Simulation summary

We ran r2SCAN+rVV10, with HSE06's ε∞ on CdCl2-type NiI2 [R-3m] and found that its ε(0) is 7.0. Experimentally, NiI2 (R-3m) has a static permittivity of 6.2 (along c, infrared reflectivity). We ran r2SCAN on delafossite CuAlO2 [R-3m] (remark: of the electrons alone, at long wavelengths) and found that its double refraction is 0.350. When tolbachite (CuCl2) [C2/m, monoclinic] is calculated with r2SCAN+D3, the mean atomic volume is 21.4 Å³ per atom. Experiment gives it a volume of 21.92 Å³/atom (diffraction). When hexagonal NbB2 is calculated with PET-MAD (a learned potential that was trained on r2SCAN), at its own relaxed structure and not DFT's, the E_form is -0.78 eV per atom. Experiment gives it a formation enthalpy of -251 kJ/mol. We ran r2SCAN-L on WCl4 [C2/m, monoclinic] and found that its computed E_gap is 0.36 eV. When CsGeI3 [R3m] is calculated with revTPSS, the mean atomic volume is 43.8 Å³ per atom. When CsGeI3 (R3m) is measured, the volume is 42.79 Å³/atom (293 K, diffraction). When gillespite I (BaFeSi4O10) is calculated with PBE+D3 (remark: D3 may have made this false), the lattice constant a is 7.551 Å and the c is 16.247 Å. Experiment gives it a = 7.495, c = 16.05 Å (gillespite, X-ray diffraction). We ran B3LYP on kesterite-type Cu2ZnGeS4 and found that its mean atomic volume is 19.9 Å³ per atom. We ran RPBE on MnPSe3 [R-3, rhombohedral] (remark: it relaxed far from the starting structure) and found that its computed smallest valence-to-conduction band separation at the same k-point is 1.30 eV. When MnPSe3 (R-3) is measured, the band gap is 2.27 eV (rhombohedral van der Waals layered, optical absorption). When KTaO3 [Pm-3m] is calculated with r2SCANh, the E_form is -2.93 eV per atom. Experimentally, it has a formation enthalpy of -1408 kJ/mol (perovskite, powder, calorimetry). When WOCl4 [I4] is calculated with r2SCAN+rVV10, the highest zone-centre mode frequency (LO/TO splitting included) is 930 cm⁻¹. We ran r2SCAN+D3 on zinc-blende InP [F-43m] and found that its speed of sound for longitudinal waves is 4.95 km s⁻¹, its shear wave velocity is 2.69 km s⁻¹ and its Debye characteristic temperature is 301 K. Measurements on it find a longitudinal speed of sound of 5.13 km/s, a transverse speed of sound of 3.1 km/s and a Debye temperature of 321 K. When MgAl2O4 spinel [Fd-3m, cubic] is calculated with RPBE, the mean atomic volume is 10.0 Å³ per atom. Experiment gives it a volume of 9.42 Å³/atom (diffraction). We ran revPBE+D3 on HgSO4 [Pmn21, orthorhombic] and found that its lattice constant a is 6.621 Å, its length of lattice vector b is 4.868 Å and its c is 4.927 Å. Experiment gives HgSO4 (Pmn21) a = 6.581, b = 4.785, c = 4.821 Å (diffraction, on the paper's own axes). When SrBi2O6 [P-31m, trigonal] is calculated with r2SCAN+D4, the E_form is -1.54 eV per atom. When B1 RbI (on the r2SCAN+rVV10 structure) is calculated with r2SCAN+rVV10 with independent particles and r2SCAN+rVV10's gap, at 589 nm, the refr. index is 1.77 and the double refraction is 0.000. When it is measured, the refractive index is 1.64. We ran r2SCAN0 on hcp Tm and found that its bulk modulus B is 49 GPa. Experiment gives it a bulk modulus of 45 GPa (293 K, adiabatic). We ran MS2 on C15 LuFe2 [Fd-3m, cubic] and found that its magnetic moment per atom is 1.04 μB per atom. Measurements on LuFe2 (Fd-3m) find a saturation moment per atom of 0.95 μB (lower end of the range 2.85-3.00 quoted from two earlier measurements). When β-SiC is calculated with MS2, the lattice constant a is 4.352 Å. As measured, it has a = 4.37 Å (zincblende). When herzenbergite (SnS) is calculated with r2SCAN+rVV10, the mean atomic volume is 24.6 Å³ per atom. When it is measured, the volume is 24.54 Å³/atom (diffraction). When EuWO4 [I41/a] is calculated with revPBE, the magnetic moment per atom is 1.17 μB per atom. We ran r2SCAN+rVV10 on B2 YAu [Pm-3m] and found that its mean atomic volume is 22.7 Å³ per atom. In experiments on it, the volume is 22.54 Å³/atom (diffraction). We ran r2SCAN+D4 on GaP and found that its rigidity modulus μ of the isotropic aggregate is 58.5 GPa, its isotropic modulus of elasticity E is 144 GPa, its isotropic transverse contraction ratio is 0.234, its c11 is 145 GPa, its c12 is 63.0 GPa and its c13 is 63.0 GPa. Experiment gives GaP (F-43m) a shear modulus of 55.3 GPa (isotropic average of measured elastic constants), a Young's modulus of 139 GPa (polycrystal, 298 K), a Poisson's ratio of 0.31 (single crystal), a C11 of 142 GPa (293 K) and a C12 of 63 GPa (cubic, single crystal, 298 K). We ran r2SCANh on orthorhombic GdFeO3 and found that its local spin moment on Gd is 6.88 Bohr magnetons and its local spin moment on Fe is 3.93 Bohr magnetons. When tetradymite-type Sb2Te2Se is calculated with PBE0, the Debye characteristic temperature is 140 K. When Ni3V2O8 [Cmce, orthorhombic] is calculated with r2SCAN0, the computed smallest valence-to-conduction band separation at the same k-point is 5.41 eV. In experiments on it, the band gap is 2.35 eV (Kagome staircase, commensurate antiferromagnetic state, single crystal, 1.6 K, optical absorption). We ran optB88-vdW on Pb2NbO2(SeO3)2Cl [P21, monoclinic] and found that its E_form is -1.61 eV per atom. When Th3N4 [R-3m] is calculated with PBEsol, the lattice constant a is 3.856 Å and the c is 26.953 Å. In the lab, it shows a = 3.871, c = 27.385 Å (Al4C3 type, 298 K, X-ray powder diffraction). When ThOSe [P4/nmm, tetragonal] is calculated with HSE06+D3, the E_form is -3.21 eV per atom. When zinc-blende HgSe is calculated with rVV10, the bulk modulus B is 44 GPa. When it is measured, the bulk modulus is 50 GPa (zincblende). We ran OFR2 on cotunnite-type CaH2 [Pnma] and found that its lattice constant a is 5.834 Å, its length of lattice vector b is 3.527 Å and its c is 6.704 Å. Measurements on it find a = 5.97, b = 3.602, c = 6.834 Å (150 K, diffraction, on the paper's own axes). We ran PBE on NaBa4Sb3O12 [Im-3m, cubic] and found that its E_form is -2.10 eV per atom.